Ba5Bi2O2 (P4/mmm)
functional: TPSSh
cell volume per atom: 34.3 Å3/atom

ordered RbMg₀.₅Hg₀.₅F₃ (Fm3̄m, no. 225)
functional: PBEsol+D3
cell volume per atom: 15.6 Å3/atom

Rh-Ag-Pt-Al compound RhAgPtAl₅ (P3m1, no. 156)
functional: MACE-MPA-0 (machine-learned potential)
cell volume per atom: 16.2 Å3/atom

NiAs-type niobium(II) sulfide (P6₃/mmc, no. 194), under 5 GPa
functional: LDA
cell volume per atom: 14.6 Å3/atom
expt.: NbS (P63/mmc) at ambient pressure: volume = 15.42 Å³/atom (diffraction)